## Zr2Hf2S7Se (space group #8)
GLLB-SC results
hole effective mass mh* harmonically averaged over directions: 0.569 m0

## willemite-II Si3N4 (space group I-43d)
DFT-PBE results
density ρ: 3.406 g/cc
mean nearest-neighbour (NN) spacing: 1.757 Å
unit-cell parameter a: 6.492 Å
shortest interatomic distance involving Si: 1.757 Å
observed: Si3N4 (hexagonal): density = 3.17 g/cm³

## VZrHfN3 (space group #164), 0% unlike-species pairs, P-3m1 ordering
MS2 results
remark: doubtful: it includes the strain energy of another functional's geometry
E_f: -1.56 eV/atom

## AlFe6Zr4Sb (space group #164), non-spin-polarized
DFT-PBEsol results
cell volume per atom: 14.6 Å³/atom

## AcN (actinium nitride) (space group #186), (0001) in-plane biaxial strain of +1.5%
DFT (r2SCAN) results
strain energy: 2.345 meV atom⁻¹
average in-plane stress (σxx + σyy)/2 (tensile > 0): 1.009 GPa

## LaB3O6 (lanthanum metaborate) (space group #5)
DFT-PBE results
hole effective mass mh* harmonically averaged over directions: 3.331 m0

## thiospinel Rh2CuS4
SCAN results
remark: doubtful: it includes the strain energy of another functional's geometry
E_f: -0.59 eV/atom

## InScY2N4 (space group #166)
DFT-PBEsol results
cell volume per atom: 13.1 Å³/atom

## Al2YScO6 (space group #123)
DFT (r2SCAN) results
calculated lowest direct band-gap energy E_dir: 2.954 eV

## HgZn3S2Se2 (space group P3m1)
Stillinger-Weber (force field) results
remark: without LO-TO splitting
ω_max(Γ): 450 1/cm

## C15 Zn2Mg (space group #227)
DFT (r2SCAN) results
cell volume per atom: 16.0 Å³/atom
observed: Zn2Mg (P63/mmc): volume = 16.23 Å³/atom (diffraction)

## VFe4 (space group Fmmm)
PET-OMat-S (machine-learned potential) results
cell volume per atom: 11.6 Å³/atom